## cubic CrIn4 in Im-3m
DFT-r2SCAN results
ρ_calc: 6.72 g/cc
E_coh: 2.61 eV atom⁻¹
total DOS at the Fermi energy: 0.44 per eV per atom

## monoclinic K2NaAlO3 in C2/m
DFT-r2SCAN results
formation enthalpy: -2.19 eV atom⁻¹

## O3-NaCrO2 in R-3m
r2SCAN+U results
net magnetization: 0.00 μ_B/atom

## TbFeO3 in Pnma
DFT-r2SCAN results
bulk modulus B: 195 GPa
measured: bulk modulus 181 GPa (orthorhombic perovskite, powder, synchrotron XRD in diamond anvil cell)

## monoclinic BiO2 in C2/c
r2SCAN+rVV10 results
modulus of elasticity in shear: 52 GPa
E: 132 GPa

## orthorhombic Sc3Ge2S in Immm
derived from ABINIT (r2SCAN) and from the RPA on formation and cohesion (on r2SCAN's orbitals) results
RPA–DFT formation energy discrepancy: 0.094 eV atom⁻¹

## orthorhombic KCuZrSe3 in Cmcm
DFT-HSE06 results
calculated smallest direct gap: 1.04 eV
ρ_calc: 4.85 g/cc
energy above the convex hull of competing phases: -47 meV per atom
measured: band gap 0.9 eV (powder, diffuse reflectance)

## tetragonal CaIn in I4/mmm
r2SCAN+rVV10 results
modulus of elasticity in shear: 24.8 GPa
E: 62 GPa

## Ni3Cu in Pm-3m
DFT-r2SCAN results
calculated bandgap energy: 0.00 eV

## orthorhombic KGeON in Pca2_1
DFT-r2SCAN results
net magnetization: 0.00 μ_B/atom

## tetragonal Mn6RhPt(0 0 1) in P4/mmm
DFT-r2SCAN results
surface energy per unit area: 1.82 J m⁻²

## beta-K3AlF6
DFT-r2SCAN results
net magnetization: 0.00 μ_B/atom

## monoclinic Zr2CoP in P2_1/m
DFT-r2SCAN results
net magnetization: 0.00 μ_B/atom

## rhombohedral V3MoO6 in R32
DFT-r2SCAN results
remark: the magnetic order is undecided
net magnetization: 0.40 μ_B/atom

## trigonal Bi4SiTe7 in P-3m1
rev-vdW-DF2 results
net magnetization: 0.00 μ_B/atom

## Sc2Ni3Ge5 in Cmc21
DFT-r2SCAN results
net magnetization: 0.00 μ_B/atom

## rhombohedral TlBiS2 in R-3m
DFT-HSE06 results
calculated bandgap energy: 0.93 eV
measured: band gap 0.4 eV

## zinc-blende GaN in F-43m
DFT-HSE06 results
calculated bandgap energy: 2.97 eV
measured: band gap 3.3 eV (zincblende, 0 K)

## rhombohedral Mg3RuO6 in R-3
DFT-r2SCAN results
modulus of elasticity in shear: 63 GPa
E: 165 GPa

## orthorhombic MgB2O4 in Pbcn
r2SCAN+rVV10 results
bulk modulus B: 80 GPa

## monoclinic Bi3Se2S2 in C2/m
r2SCAN+rVV10 results
ρ_calc: 6.86 g/cc
energy above the convex hull of competing phases: 133 meV per atom
E_coh: 3.01 eV atom⁻¹
total DOS at the Fermi energy: 0.38 per eV per atom

## monoclinic Sc5S2 in C2/c
DFT-r2SCAN results
volume: 20.3 Å³/atom

## BaCd2O3 in Pmmn
r2SCAN+rVV10 results
formation enthalpy: -1.83 eV atom⁻¹

## WFe2 in P63/mmc
r2SCAN+DMFT at 600 K with a fixed double counting, paramagnetic results
paramagnetic DMFT band gap: 0.0 eV
largest equal-time local moment along one axis in DMFT: 1.92 μB
DMFT local moment m_loc on long timescales: 0.66 μB

## cubic pyrochlore Cd2Nb2O7
DFT-r2SCAN results
modulus of elasticity in shear: 86 GPa
E: 221 GPa

## Lu2Sn2O7 in Fd-3m, gap: G0W0, wavelength: 589, thickness: 500
DFT-r2SCAN results
calculated Kane energy EP of the lowest direct interband transition: 0.00 eV

## hexagonal LaRhHg(20-21) in P-62m
DFT-r2SCAN results
surface energy per unit area: 0.90 J m⁻²

## orthorhombic C6H7O2N3 in P2_12_12_1
G₀W₀@r2SCAN, before the exciton results
one-shot GW bandgap before subtracting the exciton binding energy: 3.07 eV

## CaW2O6 in Pnma
DFT-HSE06 results
formation enthalpy: -2.31 eV atom⁻¹

## orthorhombic Mn3Ga2Al in Cmmm
DFT-r2SCAN results
maximum local magnetic moment: 3.37 μB
μ0M: 0.00 T
magnitude of the spin polarisation of the Fermi-level density of states: 0.00 %
min(E_non-FM) − EFM: -60 meV per magnetic atom

## tetragonal GaSiO3 in I4_1/a
DFT-r2SCAN results
formation enthalpy: -2.39 eV atom⁻¹

## rhombohedral Ca3MoO6 in R-3
DFT-r2SCAN results
modulus of elasticity in shear: 52 GPa
E: 135 GPa